In4AlAs5 (R3m, #160) | PBEsol | bulk modulus B0: 58 GPa
KFe2As2 (I4/mmm, #139), [110] axis strained uniaxially by -4.5% | PBE | D(E) averaged from about 0.2 eV below to about 0.2 eV above EF: 0.749 states/eV per atom | spin polarization ratio near the Fermi energy: -48.81 % | largest local magnetic moment (spin contribution): 1.047 μB | ΔE vs. the undeformed cell: 11.51 meV per atom | uniaxial stress (tension positive): -4.202 GPa
CsCl-type AlIr | r2SCAN (remark: doubtful) | D(E) averaged from about 0.2 eV below to about 0.2 eV above EF: 0.216 states/eV per atom | average vF: 3.783 10⁵ m/s
In2Ga2AlAs5 (R3m) | PET-OMat-S (machine-learned potential) | average volume per atom: 26.1 Å³ per atom
In6GaP2As5 (R3m, #160) | PET-MAD-S 1.6 (machine-learned potential) | bulk modulus B0: 59 GPa
LuScSi2O7 (C2, #5), at a pressure of 2 GPa | r2SCAN | average volume per atom: 11.9 Å³ per atom
NaLiTa2O6 (R3) | PBEsol (remark: without LO-TO splitting) | highest Γ-point phonon frequency: 784 1/cm
Sc2BiAlO6 (P-6m2, #187), at a pressure of 16 GPa | GW (G₀W₀@PBEsol) | calculated Eg^dir: 3.045 eV
Na3PaF8 (I4/mmm), +2.4% uniaxial strain along [001], other dimensions held | r2SCAN | mean nearest-neighbour distance: 2.264 Å | distance from protactinium to the closest atom in its first coordination shell: 2.211 Å | longest Pa–neighbour distance in the first coordination sphere: 2.211 Å
LaEuP2O8 (I-4m2, #119) | PBEsol | average volume per atom: 13.1 Å³ per atom
bcc vanadium, at a pressure of 10 GPa | PBEsol | a-axis length: 2.914 Å | D_calc: 6.836 g/cm³ | mean nearest-neighbour distance: 2.524 Å | distance from vanadium to the closest atom in its first coordination shell: 2.524 Å | longest V–neighbour distance in the first coordination sphere: 2.524 Å | ΔV/V: -4.559 % [observed: V (Im-3m) at ambient pressure: density = 6.1 g/cm³ (293 K); V (bcc, Im-3m) at ambient pressure: a = 3.03 Å]
TaNb3As2Sb2 (Cm) | PBEsol | D_calc: 9.373 g/cm³ | mean nearest-neighbour distance: 2.641 Å | a-axis length: 12.32 Å | cell parameter along the b axis: 3.541 Å | unit cell dimension c: 7.227 Å | cell angle beta (conventional cell): 106.5 degrees
LiAuF6 (lithium hexafluoroaurate) (R-3, #148), biaxial ε∥ = -0.8%, (0001) plane | PBEsol | calculated band gap: 2.15 eV
Lu4NiGa12 (Im-3m, #229) | PBE | average volume per atom: 18.1 Å³ per atom
Ru2NiCu (R-3m, #166) | PET-OMat-S (machine-learned potential) | bulk modulus B0: 219 GPa
B2 MgAg (Pm-3m, #221), at a pressure of 12 GPa | PBE+D3 | D(E) averaged from about 0.2 eV below to about 0.2 eV above EF: 0.254 states/eV per atom | average vF: 13.92 10⁵ m/s
TaMoTe4 (Pm, #6) | vdW-DF-cx | wavenumber of the lowest-lying optical phonon at the Brillouin zone centre (negative if imaginary): 46.00 1/cm
rutile titanium dioxide, biaxial ε∥ = -0.5%, (001) plane | GFN1-xTB (tight binding) | calculated Eg^dir: 1.478 eV [observed: unstrained TiO2 (rutile, P42/mnm): smallest direct gap = 3.2 eV]
LaGaAs (I-4m2, #119), biaxial ε∥ = -1%, (100) plane | PBEsol | unit cell dimension c: 16.07 Å | D_calc: 6.877 g/cm³ | mean nearest-neighbour distance: 2.705 Å | distance from arsenic to the closest atom in its first coordination shell: 2.453 Å | longest As–neighbour distance in the first coordination sphere: 2.456 Å | out-of-plane strain normal to (100): 1.429 %
InTlSe2 (I4/mcm, #140) | LDA | average volume per atom: 24.7 Å³ per atom [observed: volume = 27.77 Å³/atom (diffraction)]
YScAl2O6 (P21/c), at 7.5 GPa | r2SCAN | direction-averaged hole mass mh (harmonic mean): 1.181 m_0
Sn2GeSiO8 (C2/m, #12) | r2SCAN | average volume per atom: 10.3 Å³ per atom
Ba2LaVO6 (I4/m, #87) | PBEsol | average volume per atom: 14.9 Å³ per atom
MnO2 (P42nm) | PET-OMat-S (machine-learned potential) | average volume per atom: 9.8 Å³ per atom [observed: MnO2 (P42/mnm): volume = 9.30 Å³/atom (diffraction)]